We ran r2SCAN meta-GGA on marcasite-type osmium diphosphide in Pnnm and found that its calculated band gap is 0.90 eV. Experiment gives it a band gap of 1.13 eV (powder, 298 K, diffuse reflectance).
We ran r2SCAN meta-GGA on Ag2Au3Rb in P6/mmm and found that its density is 11.26 g/cm³, its energy above competing phases is 41 meV/atom and its states at Fermi level is 0.25 per eV per atom.
We ran r²SCAN+rVV10 on Ca5Sb2Te2 in Cmce and found that its lattice thermal conductivity along a at 300 K by the Boltzmann equation in r2SCAN is 1.18 W/(m K), its lattice thermal conductivity along b at 300 K by the Boltzmann equation in r2SCAN is 0.95 W/(m K), its lattice thermal conductivity along c at 300 K by the Boltzmann equation in r2SCAN is 1.13 W/(m K), its free path beyond which half of the heat is carried at 300 K by the Boltzmann equation in r2SCAN is 16.6 nm, its mean lattice thermal conductivity with one isotope of each element at 300 K by the Boltzmann equation in r2SCAN is 1.10 W/(m K) and its share of the heat-carrying phonons' scattering that is by four-phonon collisions at 300 K by the Boltzmann equation in r2SCAN is 9.0 %.
We ran PET-MAD corrected by r²SCAN on AgB2LaNa2O6 in P2_1/c (temperature: 800) and found that its difference between the largest and the smallest expansion along the cell's axes, from 300 K to 800 K, in dynamics under a potential corrected by DFT is 27.5 10⁻⁶/K.
When Co6CuFe in Fm-3m is calculated with r2SCAN meta-GGA, the density is 8.88 g/cm³, the energy above competing phases is 121 meV/atom, the cohesive energy is 4.53 eV/atom and the states at Fermi level is 0.69 per eV per atom.
When CuMg4Rh in P4/mcc (spin-orbit: if heavy) is calculated with r2SCAN meta-GGA, the resistivity at 300 K of a square wire 8 nm wide in r2SCAN, with any correction for spin-orbit coupling is 34.5 μΩ cm.
When SeTe in P1 is calculated with r2SCAN meta-GGA, the electron-phonon coupling λ with 0.1 holes per atom in r2SCAN is 0.60, the logarithmic mean energy of the phonons that couple with 0.1 holes per atom in r2SCAN is 6.4 meV, the superconducting temperature by anisotropic theory with 0.1 holes per atom in r2SCAN is 1.5 K and the superconducting temperature with 0.1 holes per atom in r2SCAN is 1.5 K.
We ran r2SCAN meta-GGA on CuScTe4Tl2Zn in R3m (temperature: 300) and found that its lattice thermal conductivity in its best direction at 300 K by the Boltzmann equation in r2SCAN is 0.98 W/(m K), its mean lattice thermal conductivity with one isotope of each element at 300 K by the Boltzmann equation in r2SCAN is 0.77 W/(m K), its share of the heat-carrying phonons' scattering that is by four-phonon collisions at 300 K by the Boltzmann equation in r2SCAN is 22.1 %, its free path beyond which half of the heat is carried at 300 K by the Boltzmann equation in r2SCAN is 5.4 nm, its lattice thermal conductivity along a at 300 K by the Boltzmann equation in r2SCAN is 0.98 W/(m K) and its lattice thermal conductivity along b at 300 K by the Boltzmann equation in r2SCAN is 0.98 W/(m K).
We ran HSE06 with spin-orbit coupling where it matters on HgI2Te2Zn2 in P-4m2 (carriers: both) and found that its mean electron effective mass is 0.17 m_e.
We ran AMSET without the carriers' screening of phonons (r²SCAN's bands fitted to HSE06's, with spin-orbit coupling) on In2S3 (indium sulfide) in R3m (temperature: 300, bands: hse06, carriers: electrons, doping: 19) and found that its mobility of electrons at 300 K by AMSET is 165 cm²/(V s), its mobility of electrons at 300 K by AMSET along the second-best axis is 176 cm²/(V s), its share of polar phonons in the pure crystal's scattering of electrons at 300 K is 86 %, its rate at which polar phonons scatter electrons in the pure crystal at 300 K is 43.4 per ps, its mobility with 10¹⁹ electrons per cm³ at 300 K by AMSET is 97 cm²/(V s) and its conductivity with 10¹⁹ electrons per cm³ at 300 K by AMSET is 156 S/cm. As measured, In2S3 (I41/amd) has an electron mobility of 17.6 cm²/(V s).
When NbSI2 in P1 is calculated with r²SCAN+rVV10, the formation energy is -0.72 eV/atom.
When Al4As5Ga in R3m is calculated with r²SCAN+rVV10, the shear modulus is 45 GPa and the Young's modulus is 112 GPa.